Task: estimate the DFT-LDA result for Ta2Si [P4/nmm].
Answer: volume per atom 16.0 A^3/atom

Q: What does r2SCANh give for Mg2Pb2SnS5 [R3m, #160]?
A: The calculated E_gap is 0.91 eV.

Q: What does DFT (PBEsol) give for NiWSe4 [P2/c, #13]?
A: The D(E) averaged from about 0.4 eV below to about 0.4 eV above E_F is 0.626 states/eV per atom, the G_VRH is 35.50 GPa, the Young's modulus E in the Hill approximation is 95.65 GPa, the ν_H is 0.347, the v_L (polycrystal) is 4.257 km s⁻¹ and the v_t (polycrystal) is 2.059 km s⁻¹.

Task: estimate the r2SCAN-L result for HfZr5Rh4Cu2 [I4mm, #107] (ε_biax = +1.5% in the (110) plane).
Answer: D(E) averaged from about 0.4 eV below to about 0.4 eV above E_F 0.877 states/eV per atom

Q: What does r2SCAN meta-GGA give for K2TlInO4 [P2/m, #10]?
A: The electron effective mass is 0.33 mₑ.

Task: estimate the vdW-DF result for InGaSSe2 [Cc, #9] (ε_biax = -0.5% in the (010) plane).
Answer: energy difference ΔE with respect to the unstrained lattice 0.284 meV/atom and average in-plane normal stress (+ tensile, − compressive) -0.282 GPa

Experimentally, unstrained Pb3O4 (P42/mbc) has a volume of 18.20 Å³/atom (293 K, diffraction).
Task: estimate the r2SCAN meta-GGA result for Pb3O4 (lead(II,IV) oxide) [Pbam, #55] (ε_biax = -0.75% in the (100) plane).
Answer: volume per atom 16.9 A^3/atom

Q: What does MACE-MPA-0 (machine-learned potential) give for CuAgSi2N2O2 [Pm]?
A: The incompressibility is 128 GPa.

Task: estimate the MS0 result for NaLiSn2F6 [R3, #146].
Answer: formation energy from the elements -2.46 eV per atom

Q: What does rVV10 give for RbTaSBr4 [C2, #5] (remark: doubtful)?
A: The direction-averaged hole mass m_h (harmonic mean) is 1.721 mₑ.

Task: estimate the HSE06 hybrid DFT result for VBiO5 [C2/c, #15].
Answer: formation energy from the elements -1.48 eV per atom

Task: estimate the DFT (PBEsol) result for Cu2MgCl4 [P-42m].
Answer: formation energy from the elements -1.02 eV per atom